VZr$_{2}$CN$_{2}$ [Imm2] | r2SCAN | density of states within about 0.2 eV of the Fermi level: 0.496 states/eV per atom | Drude plasma energy (mean over directions): 4.531 eV | resistivity times mean free path, ρλ (mean over directions): 10.80 10⁻¹⁶ Ω m²
orthorhombic perovskite BiInO$_{3}$ [Pna2$_{1}$], (001)-plane biaxial strain: +2.4% | mBEEF | theoretical band gap: 3.31 eV
Y$_{2}$InC [R-3m] | PBEsol | mean Fermi velocity: 2.958 10⁵ m/s | shear modulus (Hill average): 28.98 GPa | Young's modulus (Hill average): 76.57 GPa | elastic constant C11: 138.1 GPa | elastic constant C12: 50.13 GPa | elastic constant C13: 34.11 GPa
AlTaO4 [Cmmm] | PET-OMat-S (machine-learned potential) | volume: 10.6 Å³ per atom [experiment: AlTaO4 (C2/m): volume = 11.73 Å³/atom (diffraction)]